Simulation summary

When Bi2Ni2S5 in C2/m, monoclinic is calculated with r2SCAN+rVV10, the largest atomic moment is 1.40 μB, the magnetisation is 0.00 T and the lead of parallel spins over the best other order is -140 meV per magnetic atom. We ran r2SCAN+U on NaNiO2 in Pna2_1, orthorhombic and found that its largest atomic moment is 1.84 μB, its magnetisation is 0.00 T and its lead of parallel spins over the best other order is -141 meV per magnetic atom. As measured, NaNiO2 (monoclinic Jahn-Teller distorted layered structure, C2/m) has an ordered moment of 1 μB (powder, for Ni, neutron diffraction). We ran r2SCAN+rVV10 on MgMn2Te3 in P6_3/mcm, hexagonal and found that its largest atomic moment is 4.40 μB, its magnetisation is 0.00 T and its lead of parallel spins over the best other order is -115 meV per magnetic atom. When Co2PdPtGe2 in Amm2 is calculated with DFT (r2SCAN), the largest atomic moment is 1.67 μB, the magnetisation is 0.00 T, the size of the spin polarisation at Fermi level is 0.00 % and the lead of parallel spins over the best other order is -48 meV per magnetic atom. We ran DFT (r2SCAN) on TaCo4Ge4 in P2_1/m, monoclinic and found that its largest atomic moment is 0.77 μB, its magnetisation is 0.00 T, its size of the spin polarisation at Fermi level is 0.00 % and its lead of parallel spins over the best other order is -11 meV per magnetic atom. When Zn2CoMnO4 in P3m1, trigonal is calculated with r2SCAN+U, the largest atomic moment is 3.96 μB, the magnetisation is 0.00 T and the lead of parallel spins over the best other order is -100 meV per magnetic atom. We ran hybrid DFT (HSE06) on La2CuTi2O8 in Pc, monoclinic and found that its largest atomic moment is 0.69 μB, its magnetisation is 0.00 T and its lead of parallel spins over the best other order is -151 meV per magnetic atom. We ran DFT (r2SCAN) on Ga2RuO5 in Cmcm, orthorhombic and found that its largest atomic moment is 0.90 μB, its magnetisation is 0.00 T and its lead of parallel spins over the best other order is -150 meV per magnetic atom. We ran DFT (r2SCAN) on MgMn2Zn in P3m1 and found that its largest atomic moment is 4.13 μB, its magnetisation is 0.00 T and its size of the spin polarisation at Fermi level is 0.00 %. We ran r2SCAN+U on CrRhSbO6 in P4_2nm, tetragonal and found that its largest atomic moment is 2.30 μB, its magnetisation is 0.24 T and its lead of parallel spins over the best other order is 39 meV per magnetic atom. When Nb2VO5 in Pca2_1, orthorhombic is calculated with r2SCAN+U, the largest atomic moment is 2.11 μB and the lead of parallel spins over the best other order is -51 meV per magnetic atom. When Yb2MoN4 in P21/c is calculated with DFT (r2SCAN) (remark: the magnetic order is undecided), the largest atomic moment is 0.85 μB, the magnetisation is 0.18 T, the size of the spin polarisation at Fermi level is 98 % and the lead of parallel spins over the best other order is -2 meV per magnetic atom. When LaVS4 in P1 is calculated with r2SCAN+rVV10, the largest atomic moment is 1.68 μB, the magnetisation is 0.00 T and the lead of parallel spins over the best other order is -11 meV per magnetic atom. We ran DFT (PBEsol) on Ti15CrC13 in R3m, rhombohedral and found that its largest atomic moment is 0.57 μB, its magnetisation is 0.02 T, its size of the spin polarisation at Fermi level is 2 % and its lead of parallel spins over the best other order is 4 meV per magnetic atom. We ran DFT (r2SCAN) on Cr6Ru in P2_1/m, monoclinic and found that its largest atomic moment is 2.62 μB, its magnetisation is 0.00 T, its size of the spin polarisation at Fermi level is 0.00 % and its lead of parallel spins over the best other order is -301 meV per magnetic atom. We ran DFT (r2SCAN) on Cu4MgO3 in Pm, monoclinic and found that its largest atomic moment is 0.59 μB, its magnetisation is 0.00 T, its size of the spin polarisation at Fermi level is 0.00 % and its lead of parallel spins over the best other order is -37 meV per magnetic atom. We ran DFT (r2SCAN) on CrFePtCu in P-1, triclinic and found that its largest atomic moment is 3.19 μB, its magnetisation is 0.00 T, its size of the spin polarisation at Fermi level is 0.00 % and its lead of parallel spins over the best other order is -151.9 meV per magnetic atom. We ran DFT (r2SCAN) on Ta2MnCo5B2 in P4/mbm, tetragonal and found that its largest atomic moment is 3.30 μB, its magnetisation is 0.85 T, its size of the spin polarisation at Fermi level is 78 % and its lead of parallel spins over the best other order is 38 meV per magnetic atom. We ran r2SCAN+rVV10 on WMoO5 in P-1, triclinic (remark: the magnetic order is undecided) and found that its largest atomic moment is 0.13 μB, its magnetisation is 0.00 T, its size of the spin polarisation at Fermi level is 2 % and its lead of parallel spins over the best other order is 0.0 meV per magnetic atom. When Co4Ni7PdH in P4/mmm, tetragonal is calculated with DFT (r2SCAN), the largest atomic moment is 2.03 μB, the magnetisation is 1.07 T, the size of the spin polarisation at Fermi level is 68 % and the lead of parallel spins over the best other order is 16 meV per magnetic atom. When CuAuSeO4 in P1, triclinic is calculated with r2SCAN+rVV10, the largest atomic moment is 0.69 μB, the size of the spin polarisation at Fermi level is 1 % and the lead of parallel spins over the best other order is -13 meV per magnetic atom. When HfNbFeC in I4mm, tetragonal is calculated with DFT (r2SCAN) (remark: the magnetic order is undecided), the largest atomic moment is 1.57 μB, the magnetisation is 0.19 T, the size of the spin polarisation at Fermi level is 50 % and the lead of parallel spins over the best other order is 0.9 meV per magnetic atom. We ran DFT (r2SCAN) on Ti7CrAl4N4 in P6_3mc, hexagonal and found that its largest atomic moment is 1.97 μB, its magnetisation is 0.00 T, its size of the spin polarisation at Fermi level is 0.00 % and its lead of parallel spins over the best other order is -10 meV per magnetic atom. We ran DFT (r2SCAN) on Sc4N in C2/m, monoclinic (remark: the magnetic order is undecided) and found that its largest atomic moment is 0.48 μB, its magnetisation is 0.19 T, its size of the spin polarisation at Fermi level is 12 % and its lead of parallel spins over the best other order is 0.0 meV per magnetic atom. We ran DFT (r2SCAN) on BaNi9 in P-3, trigonal (remark: the magnetic order is undecided) and found that its largest atomic moment is 0.81 μB, its magnetisation is 0.48 T, its size of the spin polarisation at Fermi level is 69 % and its lead of parallel spins over the best other order is 0.0 meV per magnetic atom. We ran DFT (r2SCAN) on Li3FeN2 in Cmce, orthorhombic and found that its largest atomic moment is 3.15 μB, its magnetisation is 0.00 T and its lead of parallel spins over the best other order is -679 meV per magnetic atom. We ran r2SCAN+U+rVV10 on SnMo2O6 in Cmmm, orthorhombic (remark: the magnetic order is undecided) and found that its largest atomic moment is 1.20 μB, its magnetisation is 0.00 T, its size of the spin polarisation at Fermi level is 0.00 % and its lead of parallel spins over the best other order is 0.0 meV per magnetic atom. When Zr2Mn3Ni in P63/mmc is calculated with DFT (r2SCAN), the largest atomic moment is 3.29 μB, the magnetisation is 0.94 T, the size of the spin polarisation at Fermi level is 51 % and the lead of parallel spins over the best other order is 22 meV per magnetic atom. When MgMn2Rh2P4 in P-3m1, trigonal is calculated with r2SCAN+rVV10, the largest atomic moment is 2.91 μB, the magnetisation is 0.00 T, the size of the spin polarisation at Fermi level is 0.00 % and the lead of parallel spins over the best other order is -181 meV per magnetic atom. When FePd2 in I4/mmm is calculated with DFT (r2SCAN), the largest atomic moment is 3.35 μB, the magnetisation is 1.07 T, the size of the spin polarisation at Fermi level is 59 % and the lead of parallel spins over the best other order is 28 meV per magnetic atom. When Ba2CrNb4O9 in Pmmm is calculated with DFT (r2SCAN), the largest atomic moment is 1.75 μB, the magnetisation is 0.00 T, the size of the spin polarisation at Fermi level is 0.00 % and the lead of parallel spins over the best other order is -31 meV per magnetic atom. We ran r2SCAN+U on Al2V3SiO8 in Amm2, orthorhombic and found that its largest atomic moment is 2.15 μB, its magnetisation is 0.00 T and its lead of parallel spins over the best other order is -305 meV per magnetic atom.